Simulation summary

Crystal, Symmetry, System, Theory, Remark, Result, experimental value
Al₃Ga₄As₇, Cm, -, HSE03, -, theoretical largest Eg near the Fermi energy 1.452 eV; theoretical energy separation between the highest filled and lowest empty states 1.452 eV, -
ordered Mg₀.₇₅Zn₀.₂₅O, C2/m, "(010) facet, 6.0 Å thick", PBEsol, -, E_vac − E_CBM 3.28 eV, -
LiH, Fm-3m, "(110) surface, 8.5 Å film", r2SCAN, -, surface energy per unit area 0.78 J m-2, -
Fe₂BiLaO₆, R3, -, HSE06, -, theoretical largest Eg near the Fermi energy 3.281 eV; theoretical energy separation between the highest filled and lowest empty states 3.281 eV; maximum local spin moment 4.128 μ_B, "Fe2BiLaO6 (orthorhombic perovskite, Pnma): band gap 2.17 eV (ceramic, UV-Vis-NIR diffuse reflectance)"
InGaZnO₄ (IGZO), R3m, "(11-20) facet, 4.9 Å thick", LDA, -, average nearest-neighbour interatomic distance 1.918 angstrom; slab thickness d between the centres of the outermost atoms 3.498 angstrom; shortest interatomic distance d_min 1.826 angstrom, -
LuScSi2O7, C2, -, HSE06, -, theoretical largest Eg near the Fermi energy 6.606 eV; theoretical energy separation between the highest filled and lowest empty states 6.606 eV, -
rutile GeO2, P42/mnm, "(100) surface, 4.5 Å film", PBE, -, IP 8.58 eV, -
ordered KMg₀.₅Zn₀.₅F₃, Fm-3m, -, PBE+D3(BJ), -, mean electronic dielectric constant ε∞ 2.185; n∞ (orientational average) 1.478; optical birefringence (extraordinary minus ordinary) 0.000, -
ordered LaGa₀.₅Al₀.₅O₃, I4/m, "(100) facet, 5.4 Å thick", PBEsol, -, average nearest-neighbour interatomic distance 1.949 angstrom; slab thickness d between the centres of the outermost atoms 4.709 angstrom; shortest interatomic distance d_min 1.806 angstrom, -
α-cesium lead chloride, -, -, PBE, -, volume per atom 37.6 Å^3/atom, volume 35.22 Å³/atom (diffraction)
ordered Hf₀.₅Zr₀.₅TaTe₄, P2/m, -, PBE+D3(BJ), -, E_form -0.56 eV per atom, -
ZnMg₂O₃, P-3m1, "(10-10) facet, 10.4 Å thick", SCAN, -, E_vac − E_CBM 3.72 eV, -
AgNO2, Imm2, "sheet, 2 layers", optB86b-vdW, -, E_vac − E_CBM 5.55 eV, -
O3-potassium chromium disulfide, -, -, PBEsol, -, maximum local spin moment 2.742 μ_B, "ordered moment 3.04 μB (powder, for Cr, neutron diffraction)"
α-Al2O3, R-3c, "(0001) surface, 4.3 Å film", r2SCAN+D4, doubtful: it includes the strain energy of another functional's geometry, surface energy per unit area 2.19 J m-2, "Al2O3 (R-3c): mean surface energy 1 J/m² (from equilibrium with liquid nickel, sessile drop)"
ordered InTe₀.₅Se₀.₅, -, 2D sheet, HSE06, doubtful, IP 5.73 eV, -
ordered Sn₀.₅Ge₀.₅O₂, P-42₁m, -, PBE0@PBE, -, theoretical lowest direct bandgap 3.521 eV, -
NiCoIr₁₀Mg₄B₄, P4/m, -, PBEsol, -, volume per atom 12.5 Å^3/atom, -
Co₉Ta₂Ti, P4/mmm, -, PBEsol, -, N(E) within ~0.4 eV of EF 1.148 states/eV per atom, -
ZnCl2, Pna21, "(100) surface, 9.6 Å film", PBE0@PBE, -, IP 8.60 eV, -
NiPdFeMn, P4mm, "(110) facet, 7.6 Å thick", PW91, -, WF 4.23 eV, -
ordered W₀.₅Mo₀.₅Ge₀.₅Si₁.₅, Amm2, "(010) facet, 6.9 Å thick", PBE, -, average nearest-neighbour interatomic distance 2.554 angstrom; slab thickness d between the centres of the outermost atoms 5.110 angstrom; shortest interatomic distance d_min 2.486 angstrom, -
CsO₂ (cesium superoxide), I4/mmm, "nitrogen on the oxygen site, doped at 1 in 16, biaxially strained by -2% in the (001) plane", r2SCAN, -, N(E) within ~0.4 eV of EF 1.295 states/eV per atom, -
chalcopyrite silver gallium selenide, -, -, HSE06, -, theoretical band gap 1.37 eV, band gap 1.83 eV